DFT results

## MgCd [P4/mmm]
LDA results
energy of formation: -0.13 eV per atom
experimental value: MgCd (Pmma): formation enthalpy = -0.0867 eV/atom (298 K)

## tetragonal Nb₄Ru₂NiAl₉ [P4mm, tetragonal]
revTPSS results
calculated band gap: 0.00 eV

## hexagonal Pb₃Si₃N₈ [P6̄, hexagonal], under biaxial strain of +1.6% in the (0001) plane, other dimensions fixed
HSE06 results
calculated band gap: 1.11 eV

## rhombohedral SrGa₂AsPO₇ [R3, rhombohedral], in the unit cell of CaGa₂AsPO₇
r²SCAN results
calculated band gap: 4.16 eV

## orthorhombic MgPb₂ [Pnma, orthorhombic]
HSE06 results
volume: 27.9 Å³ per atom

## C6H28N6S6Si2 [P-1]
MACE-MPA-0 (machine-learned potential) results
bulk modulus: 17 GPa

## rhombohedral CaY₂ZrO₆ [R3, rhombohedral], +2.25% shear, axes [0001] and [112̄0]
HSE06 results
remark: doubtful
hole mass (harmonic mean over directions): 2.654 m_e

## C6N4 [P21/c], at 8 GPa
HSE06+D3 results
longest distance from N to its first shell of neighbours: 1.149 Å
change in volume: -27.82 %

## orthorhombic Ba₂Lu₂O₅ [Ima2, orthorhombic], under biaxial strain of +1.5% in the (100) plane, other dimensions fixed
r²SCAN results
calculated smallest direct gap: 2.694 eV

## cubic Cs₂PtBr₆ [Fm3̄m, cubic], in the unit cell of Cs₂NpBr₆
PBEsol+U results
bulk modulus: 5 GPa

## monoclinic GeCl₃F₃Si [C2/m, monoclinic]
r2SCAN+rVV10 results
mean electron mass: 0.83 electron masses

## trigonal Fe₃CoPdMn [P3m1, trigonal]
PBEsol results
density of states within about 0.2 eV of the Fermi level: 1.249 states/eV per atom
spin polarisation near the Fermi level: -8.99 %
largest spin moment on one atom: 2.917 μB

## Cd3SnSe2Te2 [R3m], on the lattice of Pb3SnSe2Te2
vdW-DF-cx results
density of states within about 0.2 eV of the Fermi level: 0.040 states/eV per atom

## rhombohedral ScSiSe₃ [R3̄, rhombohedral], (0001) in-plane biaxial strain of +3%
HSE06+D3 results
calculated smallest direct gap: 2.246 eV
energy relative to the unstrained cell: 16.03 meV/atom
mean in-plane stress, positive in tension: 3.370 GPa

## orthorhombic HfZr₂CoNi₂Al₃ [Amm2, orthorhombic], (001) in-plane biaxial strain of +2%
SOGGA results
density of states within about 0.2 eV of the Fermi level: 0.718 states/eV per atom
energy relative to the unstrained cell: 8.376 meV/atom
mean in-plane stress, positive in tension: 4.386 GPa

## orthorhombic LaZn₂GaAl [Imm2, orthorhombic]
PBEsol results
calculated band gap: 0.00 eV

## PbRhF6 [R-3], on the lattice of SnRhF6
PBEsol results
density of states within about 0.2 eV of the Fermi level: 0.811 states/eV per atom
spin polarisation near the Fermi level: -76.23 %
largest spin moment on one atom: 0.606 μB

## rhombohedral Pb₃MgSe₄ [R3̄m, rhombohedral], uniaxial [11̄00] strain of +1.5%
r²SCAN results
calculated smallest direct gap: 0.822 eV

## trigonal In₄Al₂N₃Sb₃ [P3m1, trigonal]
PET-OMat-S (machine-learned potential) results
energy of formation: -0.01 eV per atom

## rhombohedral KCd₂BO₃F₂ [R32, rhombohedral]
PBEsol results
lowest optical phonon at the zone centre (negative if imaginary): -80.06 cm⁻¹
mean electronic relative permittivity: 2.386
long-wavelength refractive index (mean over directions): 1.545
birefringence (extraordinary less ordinary index): -0.108

## triclinic Au₈In₂Bi [P1̄, triclinic], (100) in-plane biaxial strain of +0.8%
r²SCAN results
density of states within about 0.4 eV of the Fermi level: 0.307 states/eV per atom

## trigonal AlGa₃AsSb₃ [P3m1, trigonal]
r²SCAN results
calculated band gap: 0.00 eV

## monoclinic La₄Co₄AlGa [C2, monoclinic]
PET-OMat-S (machine-learned potential) results
lowest optical phonon at the zone centre (negative if imaginary): 55.14 cm⁻¹

## tetragonal Sr₂NiO₂Br₂ [I4/mmm, tetragonal], non-spin-polarized
rev-vdW-DF2 results
density of states within about 0.4 eV of the Fermi level: 0.618 states/eV per atom
energy relative to the ferromagnetic start: 24.08 meV per Ni atom

## orthorhombic CAuClSe [Cmcm, orthorhombic], (010) in-plane biaxial strain of -1%
r2SCAN+D3(BJ) results
hole mass (harmonic mean over directions): 1.120 m_e

## orthorhombic In₂GaP₂As [Immm, orthorhombic], under an applied pressure of 20 GPa
r²SCAN results
remark: doubtful
extinction coefficient at 589 nm: 0.843

## C18H14N2S4 [P21/c], +0.5% biaxial strain in the (100) plane
r2SCAN+D3(BJ) results
calculated smallest direct gap: 2.559 eV

## cubic Li₂RhGa [F4̄3m, cubic], (001) in-plane biaxial strain of +1.2%
N12 results
density of states within about 0.2 eV of the Fermi level: 0.339 states/eV per atom
mean Fermi velocity: 7.600 10⁵ m/s
energy relative to the unstrained cell: 1.065 meV/atom
mean in-plane stress, positive in tension: 1.219 GPa

## tetragonal Mg₂HgZnS₄ [I4̄2m, tetragonal], +0.75% shear, axes [100] and [001]
HSE06 results
mean distance to the nearest neighbour: 2.404 Å
shortest distance from Hg to its first shell of neighbours: 2.565 Å
longest distance from Hg to its first shell of neighbours: 2.565 Å

## Ni2Se [Cmcm], -2% uniaxial strain along [001]
HSE06 results
density of states within about 0.2 eV of the Fermi level: 0.535 states/eV per atom

## Ni3Se2 [Cmcm]
PET-OMat-S (machine-learned potential) results
volume: 14.0 Å³ per atom
experimental value: Ni3Se2 (R32): volume = 15.22 Å³/atom (diffraction)

## rhombohedral Ga [R3̄m, rhombohedral]
r²SCAN results
volume: 17.8 Å³ per atom
experimental value: Ga (Cmcm): volume = 18.63 Å³/atom (220 K, diffraction)